r2SCAN+rVV10 gives LiAlSi7C8 (Cm, no. 8) a net magnetic moment of 0.00 μB per atom.
r2SCAN predicts that KSr5Mn6O18 (Cmcm, no. 63) (remark: the magnetic order is undecided) has a net magnetic moment of 0.00 μB per atom.
r2SCAN gives a neutral missing N atom in ScTiN2 (Fd-3m, no. 227) a change of the net moment by a vacancy of 0.00 μB.
r2SCAN predicts that SmTiO3 (Pnma, no. 62) (remark: 4f moments left out; the magnetic order is undecided) has a largest atomic moment of 0.65 μB, a magnetisation of 0.20 T and a lead of parallel spins over the best other order of 7 meV per magnetic atom.
r2SCAN predicts that HfPd5Sb2 (I4/mmm) has a formation energy of -0.59 eV per atom.
HSE06 predicts that Zn4SeS3 (R3m, no. 160) has a formation energy of -0.94 eV per atom.
r2SCAN+rVV10 predicts that Cs3B2C6 (R-3m, no. 166) (remark: the magnetic order is undecided) has a net magnetic moment of 0.05 μB per atom.
r2SCAN predicts that NiGa2 (Pmm2, no. 25) has a formation energy of -0.34 eV per atom.
r2SCAN+rVV10, without spin-orbit coupling, averaged at 300 K, over all directions predicts that Cs3HI2 (Amm2, no. 38) has a mean hole mass of 10.63 mₑ.
r2SCAN gives SiO2 (Cmc21) a density of 1.95 g/cm³, an energy above competing phases of 13 meV/atom and a cohesive energy of 6.46 eV/atom. In the lab, SiO2 (hexagonal quartz-like) shows a density of 2.65 g/cm³. In the lab, SiO2 (α) shows a cohesive energy of 1851 kJ/mol (0 K, from formation enthalpies).
r2SCAN+rVV10 gives Ca6Cd2As2S5 (R-3m, no. 166) a density of 3.68 g/cm³, an energy above competing phases of 35 meV/atom and a cohesive energy of 4.37 eV/atom.
r2SCAN+rVV10 predicts that SnTe3 (C2/m, no. 12) has a density of 6.35 g/cm³, an energy above competing phases of 88 meV/atom, a cohesive energy of 2.80 eV/atom and a states at Fermi level of 0.43 per eV per atom.
r2SCAN predicts that SrHf8C2N8 (Cmcm, no. 63) has a calculated band gap of 0.00 eV.
HSE06 predicts that LiAlTi2O6 (R3, no. 146) has a calculated band gap of 4.89 eV.
r2SCAN+rVV10 gives Tl4HfS4 (P21/c, no. 14) a net magnetic moment of 0.00 μB per atom.
r2SCAN gives ThMnCu4 (F-43m, no. 216) a volume of 15.5 Å³ per atom.
HSE06 predicts that Ca17CuMo5ReO36 (P1, no. 1) has a calculated band gap with spin-orbit coupling of 1.61 eV.
r2SCAN gives the (001) Ag2BiCu4O8 surface (C2/m, no. 12) an adsorption energy of O by r2SCAN of 3.14 eV, an adsorption energy of OOH by r2SCAN of 4.52 eV and an adsorption energy of O less that of OOH by r2SCAN of -1.39 eV.
r2SCAN gives ZnGa8Al3As12 (P-42m, no. 111) a density of 4.88 g/cm³, an energy above competing phases of 21 meV/atom, a cohesive energy of 3.35 eV/atom and a states at Fermi level of 0.18 per eV per atom.
r2SCAN predicts that KZr3O2N2 (R3m, no. 160) has a shear modulus of 69.2 GPa and a Young's modulus of 181 GPa.
r2SCAN gives LiZnTaO4 (Imma, no. 74) a density of 6.86 g/cm³, an energy above competing phases of 88 meV/atom and a cohesive energy of 5.68 eV/atom.
HSE06 predicts that BaGeSi5N8 (Cc) has a calculated band gap of 4.65 eV.
r2SCAN+rVV10 gives BaPaW2N6 (Cmcm) a surface energy of the lowest termination of the easiest face of 0.93 J/m² and a work function of the lowest termination of the easiest face of 1.43 eV.
HSEsol predicts that Pb15GdPS15 (I4mm, no. 107) has a net magnetic moment of 0.22 μB per atom.
HSE06 gives ScGa3N4 (Cmc21) a volume of 12.1 Å³ per atom.
HSE06+D3 gives BaZrSb2 (I-42d) a formation energy of -0.61 eV per atom.
HSE06 gives MgInAlS4 (P4122, no. 91) a calculated least direct gap of 2.83 eV and a calculated band gap with spin-orbit coupling of 2.83 eV.
HSE06 gives Ac2AlVO6 (I4/mmm, no. 139) a largest atomic moment of 1.49 μB, a magnetisation of 0.00 T and a lead of parallel spins over the best other order of -11 meV per magnetic atom.
r2SCAN predicts that the (111) surface of ZrZnAlGe (Pmmm) has a surface energy of 0.84 J/m².
HSE06 predicts that Ti4SiN3 (P63/mmc) has a calculated band gap of 0.00 eV.
HSE06 predicts that lithium orthotantalate (I-43m, no. 217) has a calculated band gap of 6.08 eV. Measurements on Li3TaO4 (alloy, Fm-3m) find a band gap of 4.65 eV.
r2SCAN+D4 predicts that Ge29Se27 (Cm, no. 8) has a net magnetic moment of 0.00 μB per atom.